formula; symmetry; case; theory; calculated Eg [eV]; observed
SnInLaY; F-43m; -; r2SCAN; 0.00; -
SnGeS4; I-4; +4.5% biaxial strain in the (100) plane, other dimensions held; LDA; 1.80; -
orthorhombic ScLaO3; -; +0.8% biaxial strain in the (001) plane; GW (G0W0 from HSE06); 6.78; unstrained ScLaO3 (Pnma): band gap = 6.0 eV (onset of optical conductivity)
InPCl6; P312; -; r2SCAN+D3(BJ); 2.93; -
cubic Rb2SiF6; Fm-3m; -; B3PW91; 9.77; -
macedonite (TiPbO3); -; -0.75% uniaxial strain along [110]; r2SCAN; 2.14; -
cubic CeO2; -; -; HSE06; 3.51; band gap = 3.19 eV
tetragonal zircon VBiO4; -; -; HSE06; 3.72; -
Ga2Te5; I4/m; -; HSE06; 1.64; Ga2Te5 (I4/m): smallest direct gap = 1.36 eV (film, optical absorption corrected for scattering)
Al2NP; P3m1; +1% biaxial strain in the (0001) plane, other dimensions held; r2SCAN; 0.30; -
Zn2GeSiAs4; I-42m; -; HISS; 0.77; -
Ca2MgS3; P-3m1; -; M06-2X; 5.91; -
PdHf3; P4/mmm; -; LAK; 0.00; -
Mg4SeTe3; R3m; -; GW (G0W0 from r2SCAN); 3.49; -
Hg4SSe2Te; I-42m; -; HISS; 0.21; -
MoWNb2; Pmmm; -; LAK; 0.00; -
PtSnS3Se; C2/m; -; PBEsol; 0.60; -
Ga2ZnPdSr; I-4m2; -; GAM; 0.00; -
GaAlFe2Ge2; P4mm; -; WC; 0.00; -
Ni4ScSb; F-43m; -; HSE06; 0.00; -
MoIr; Cmmm; -; PBEsol+DMFT; 0.00; MoIr (Pmma): band gap = 0 eV (a metal, no gap)
3R-TaS2; -; +2% biaxial strain in the (0001) plane, other dimensions held; rev-vdW-DF2; 0.00; -
Sn2Cd3ZnSr2Si2; C2; -; PBEsol; 0.00; -
Ga7InAs8; R3m; on the lattice of InGa7P8; HSE06; 1.47; -
W3NbGeSi7; P4mm; -; HSE06; 0.00; -
Cu2MgGeSe4; I-42m; on the lattice of Cu2CdGeSe4; HSE06; 1.23; -
RhCo5; P4/mmm; -; HSE06; 0.00; -
MnB; Cmcm; -; PBEsol+DMFT; 0.00; MnB (Pnma): band gap = 0 eV (a metal, no gap)
CsAuAlF6; C2; -; HSE06; 0.00; -
Cs2SiCl6; Fm-3m; -; CAM-B3LYP; 7.89; -
Pt4Cu; I4/m; +1.6% biaxial strain in the (001) plane; HSE06; 0.00; -
GeSiC2; R3m; -; r2SCAN50; 3.39; -